Simulation summary

formula	space group	case	measured	method	remark	mean atomic volume [A^3/atom]
tetragonal Cu3AgGa5	I-4m2, #119	-	-	PBEsol	-	16
Mo7Co6	R-3m	-	-	PBEsol	-	13
tetragonal ZrNbPd12Sb2	I4/mmm, #139	-0.8% [100] uniaxial strain	-	r²SCAN	-	16
cubic TaTcIrAl	P-43m, #215	-	-	r²SCAN	-	15
monoclinic C4H4N8O2	P2_1/c, #14	-	volume 10.03 Å³/atom (153 K, diffraction)	rVV10	-	10
Sr2TcO4	I4/mmm	-	-	r²SCAN	-	14
orthorhombic Ba2VO3H	Immm, #71	-	-	SevenNet-l3i5 (machine-learned potential)	-	16
Fe5Ni6Al	Immm	+0.75% uniaxial strain along [001]	-	EAM (force field)	-	12
cubic NpAl3	Pm-3m, #221	+1.5% [110] uniaxial strain	-	SevenNet-0 (machine-learned potential)	not the ground state	19
trigonal ordered Mg0.5Zn0.5S0.75Se0.25	P3m1, #156	-	-	PBEsol	-	22
NiAs-type VS	P6_3/mmc, #194	-	volume 14.21 Å³/atom (diffraction)	SevenNet-0 (machine-learned potential)	-	13
triclinic C2H8ClN5O	P-1, #2	under 2 GPa pressure	C2H8ClN5O (P-1) at ambient pressure: volume 9.67 Å³/atom (120 K, diffraction)	rVV10	-	9
trigonal CaBeNH	P3m1, #156	-	-	r²SCAN	-	10
monoclinic C6Br6	P2_1/c, #14	ε_biax = -0.75% in the (100) plane	-	r2SCAN+D3(BJ)	-	21
orthorhombic Sc2Se3	Fddd, #70	-	-	MACE-MPA-0 (machine-learned potential)	-	25
hexagonal CsAcS2	P6_3/mmc, #194	-	-	SCAN+rVV10	-	34
monoclinic W5Mo	C2/m, #12	ε_biax = +2.4% in the (100) plane	-	EAM (force field)	-	16
tetragonal ordered Ga0.2Al0.8As	I-4m2, #119	-1% [110] uniaxial strain	-	PET-OMAD-S (machine-learned potential)	-	23
Cd3ZnSTe3	R3m	-	-	Stillinger-Weber (force field)	-	30
tetragonal YbPd5Al2	I4/mmm, #139	-	-	SevenNet-0 (machine-learned potential)	-	16
La3NiN3	P4/mmm	-	-	HSE06	-	17
rhombohedral In5N2P2Sb	R3m, #160	under 3 GPa pressure	-	BEEF-vdW	-	23
tetragonal Ni4RhAl5	P4/mmm, #123	-	-	PBEsol	-	12
antiperovskite Ca3SnO	Pm-3m, #221	ε_biax = +1.5% in the (110) plane	unstrained Ca3SnO (Pm-3m): volume 22.59 Å³/atom (diffraction)	OFR2	-	22
monoclinic Li2NiBr5	Cm, #8	-	-	PBEsol	-	24
hexagonal YPdHg	P-62m, #189	-	-	PBEsol	-	21
cubic UCoSb	F-43m, #216	-	-	r²SCAN	doubtful	21
hexagonal WTa3S8	P-6m2, #187	-	-	rev-vdW-DF2	-	19
rhombohedral In4Al3P6Sb	R3m, #160	-	-	r²SCAN	-	25
orthorhombic Pt3Pd2In	Fddd, #70	under 10 GPa pressure	-	MACE-MPA-0 (machine-learned potential)	-	15
T-YNbO4	-	-	YNbO4 (C2/c): volume 12.36 Å³/atom (diffraction)	r²SCAN	-	12
Pt5Li	P4/mmm	-	-	PET-OMat-S (machine-learned potential)	-	15